Computed values

compound & space group & case & method & result & measured \\
\hline
Ga2RhZn & P4_2nm & no spin & r2SCAN & density 7.33 g cm⁻³; E_coh per atom 3.55 eV/atom; N(E_F) 0.101 per eV per atom & - \\
Ge2H7Cl3 & P1 & - & HSE06 & calculated min. direct gap 6.47 eV & - \\
NiAs-type nickel sulphide & - & - & r2SCAN & volume per atom 14.0 A^3/atom & volume = 13.71 Å³/atom (300 K, diffraction) \\
MnCrTi2O6 & P1 & - & r2SCAN+U & E(lowest non-FM order) − E(FM) -55 meV per magnetic atom & - \\
Cr5F13 & C2/m & - & HSE06 & volume per atom 13.2 A^3/atom & - \\
Cr3GaSe6 & P31m & - & PBE & volume per atom 23.4 A^3/atom & - \\
MnB2O4 & P21 & - & r2SCAN+U & E_f -2.50 eV/atom & - \\
CsSbSeTe & Pm & - & r2SCAN+rVV10 & density 4.88 g cm⁻³; E_hull (compound itself excluded from the hull) 47 meV atom⁻¹; E_coh per atom 2.89 eV/atom & - \\
CsMgScSe3 & Cmcm & - & HSE06 & calculated energy gap 2.79 eV & - \\
MgPt3 & Pm-3m & - & the RPA on formation and cohesion (on PBEsol's orbitals) & compound formation energy from RPA total energies -0.60 eV/atom & formation enthalpy = -178 kJ/mol, or -0.4612 eV/atom (powder, 298 K, solution calorimetry in tin) \\
SbZr2 & I4/mmm & - & PBE & E_f -0.65 eV/atom & - \\
Cl2S6VW3 & P3m1 & - & r2SCAN+rVV10 & density 6.46 g cm⁻³; E_hull (compound itself excluded from the hull) 37 meV atom⁻¹; E_coh per atom 5.36 eV/atom & - \\
Ba8Co8O23 & P1 & - & r2SCAN+U & E_f -1.95 eV/atom & - \\
O2PbSn & Pmma & - & r2SCAN+rVV10 & E_f -1.37 eV/atom & - \\
CsK2Sc(PO4)2 & P-3m1 & - & r2SCAN & r2SCAN high-frequency relative permittivity 2.85 & - \\
HNi4 & P-43m & - & r2SCAN & E_f 0.07 eV/atom & - \\